Computed values

1. In<sub>7</sub>P<sub>2</sub>As<sub>2</sub>Sb<sub>3</sub> (R3m, No. 160), +1.2% uniaxial strain parallel to [0001]: PBEsol (remark: without LO-TO splitting) top zone-centre optical mode 293 cm⁻¹
2. wurtzite MgTe: PBEsol (remark: without LO-TO splitting) top zone-centre optical mode 261 cm⁻¹
3. Mg<sub>2</sub>IrPtCu<sub>4</sub> (I4/mmm, No. 139): SevenNet-l3i5 (machine-learned potential) (remark: without LO-TO splitting) top zone-centre optical mode 317 cm⁻¹
4. CrZnAl2 (I-4m2): WC (remark: without LO-TO splitting) top zone-centre optical mode 359 cm⁻¹
5. Ag2CdGeS4 (I-4): MACE-MPA-0 (machine-learned potential) (remark: without LO-TO splitting) top zone-centre optical mode 331 cm⁻¹
6. Hf<sub>3</sub>TiPd<sub>2</sub> (P4mm, No. 99): MACE-MPA-0 (machine-learned potential) (remark: without LO-TO splitting) top zone-centre optical mode 233 cm⁻¹
7. Hf<sub>2</sub>TiS<sub>5</sub>Se (Cm, No. 8), +4.5% uniaxial strain parallel to [100]: rVV10 (remark: without LO-TO splitting) top zone-centre optical mode 324 cm⁻¹
8. GaAl<sub>3</sub>PAs<sub>3</sub> (Cm, No. 8): PET-OMat-S (machine-learned potential) (remark: without LO-TO splitting) top zone-centre optical mode 404 cm⁻¹
9. Rb2Cu2HfS4 (C222), +3% uniaxial strain along [001]: PBEsol (remark: without LO-TO splitting) top zone-centre optical mode 382 cm⁻¹
10. B2 TiRu (Pm-3m), -3% uniaxial strain along [111]: HSE06 (remark: without LO-TO splitting) top zone-centre optical mode 255 cm⁻¹
11. TeSe<sub>3</sub>O (P1, No. 1), biaxial ε<sub>∥</sub> = +2%, (010) plane: MACE-MPA-0 (machine-learned potential) (remark: without LO-TO splitting) top zone-centre optical mode 532 cm⁻¹
12. AlAsSiSe (P3m1, No. 156): rVV10 (remark: without LO-TO splitting) top zone-centre optical mode 476 cm⁻¹
13. Ba<sub>2</sub>SrCa<sub>7</sub>Zn<sub>2</sub> (I4mm, No. 107): PET-OMat-S (machine-learned potential) (remark: without LO-TO splitting) top zone-centre optical mode 164 cm⁻¹
14. NbTiMo<sub>4</sub> (Cmmm, No. 65): SevenNet-l3i5 (machine-learned potential) (remark: without LO-TO splitting) top zone-centre optical mode 236 cm⁻¹
15. Mg<sub>2</sub>Sn<sub>3</sub> (R-3m, No. 166), constrained to the Mg<sub>2</sub>In<sub>3</sub> lattice: PET-OMat-S (machine-learned potential) (remark: without LO-TO splitting) top zone-centre optical mode 235 cm⁻¹
16. Al<sub>5</sub>N<sub>2</sub>Sb<sub>3</sub> (Imm2, No. 44): r2SCAN (remark: without LO-TO splitting) top zone-centre optical mode 667 cm⁻¹
17. TiSi3C4 (P3m1), +1.6% uniaxial strain along [0001]: r2SCAN (remark: without LO-TO splitting) top zone-centre optical mode 851 cm⁻¹
18. Y<sub>2</sub>CBr<sub>2</sub> (R-3m, No. 166): PET-OMat-S+D3(BJ) (machine-learned potential) (remark: without LO-TO splitting) top zone-centre optical mode 494 cm⁻¹
19. MgCO3 (P321), +2% uniaxial strain along [0001]: r2SCAN (remark: without LO-TO splitting) top zone-centre optical mode 1463 cm⁻¹ [experimental value: unstrained MgCO3 (R-3c): highest zone-centre phonon = 1446 cm⁻¹ (single crystal, Raman)]
20. MgGa<sub>2</sub>Se<sub>4</sub> (I-42m, No. 121): PET-MAD-S 1.6 (machine-learned potential) (remark: without LO-TO splitting) top zone-centre optical mode 291 cm⁻¹
21. FeRh<sub>3</sub>Al<sub>2</sub> (P4/mmm, No. 123), +3% uniaxial strain parallel to [100]: PBEsol (remark: without LO-TO splitting) top zone-centre optical mode 371 cm⁻¹
22. zinc-blende InSb (F-43m, No. 216): r2SCAN (remark: without LO-TO splitting) top zone-centre optical mode 174 cm⁻¹ [experimental value: highest zone-centre phonon = 180 cm⁻¹ (zinc blende, Raman spectroscopy)]
23. Ta<sub>2</sub>GaB (R3m, No. 160): r2SCAN (remark: without LO-TO splitting) top zone-centre optical mode 705 cm⁻¹
24. Ti<sub>3</sub>InN (Pm-3m, No. 221), +3% uniaxial strain parallel to [001]: PBEsol (remark: without LO-TO splitting) top zone-centre optical mode 624 cm⁻¹
25. Sc3Pd2Ni (P4/mmm): MACE-MPA-0 (machine-learned potential) (remark: without LO-TO splitting) top zone-centre optical mode 213 cm⁻¹
26. NbAuAl2 (P4/mmm): MACE-MPA-0 (machine-learned potential) (remark: without LO-TO splitting) top zone-centre optical mode 284 cm⁻¹
27. TiAgBr<sub>6</sub> (P-1, No. 2): r2SCAN (remark: without LO-TO splitting) top zone-centre optical mode 294 cm⁻¹
28. BaRu<sub>2</sub>C<sub>2</sub> (I4/mmm, No. 139): PET-OMat-S (machine-learned potential) (remark: without LO-TO splitting) top zone-centre optical mode 512 cm⁻¹
29. LaPtTe (P-6m2, No. 187): rev-vdW-DF2 (remark: without LO-TO splitting) top zone-centre optical mode 173 cm⁻¹
30. CsLi<sub>2</sub>SeCl (I4mm, No. 107): vdW-DF2 (remark: without LO-TO splitting) top zone-centre optical mode 413 cm⁻¹
31. AuAg<sub>2</sub> (C2/m, No. 12), biaxial ε<sub>∥</sub> = -2.25%, (001) plane: r2SCAN (remark: without LO-TO splitting) top zone-centre optical mode 169 cm⁻¹
32. Hf2V3Co (R-3m), -2% uniaxial strain along [11-20]: SevenNet-0 (machine-learned potential) (remark: without LO-TO splitting) top zone-centre optical mode 247 cm⁻¹